First-principles data

formula	space group	case	experiment	functional	result
Rb₃LuAs₂O₆	P3̄m1, #164	-	-	HSE	volume 18.6 Å³/atom
CuGaI$_{4}$	I-4	-	volume = 35.91 Å³/atom (diffraction)	GGA-PBE	volume 41.5 Å³/atom
WSe$_{2}$	P6$_{3}$/mmc	-	-	r²SCAN+D4	formation energy -0.60 eV/atom
BaRhB	P4/nmm	-	-	r²SCAN+rVV10	magnetic moment 0.00 μB/atom
PbGeTeO$_{6}$	P312	-	-	r²SCAN	calculated least direct gap 3.08 eV
Sr$_{3}$CdTa$_{8}$O$_{24}$	Pm	-	-	HSE	formation energy -2.98 eV/atom
KNiO$_{2}$	C2/m	double counting: following, kelvin: 600	-	PBEsol+DMFT at 600 K, paramagnetic	gap of the paramagnet by DMFT 0.4 eV; paramagnet's largest lasting local moment along one axis by DMFT 1.0 μB; largest instantaneous local moment along one axis by DMFT 1.37 μB
Rb$_{2}$BaCaBr$_{6}$	Fm-3m	-	-	HSE	calculated least direct gap 5.05 eV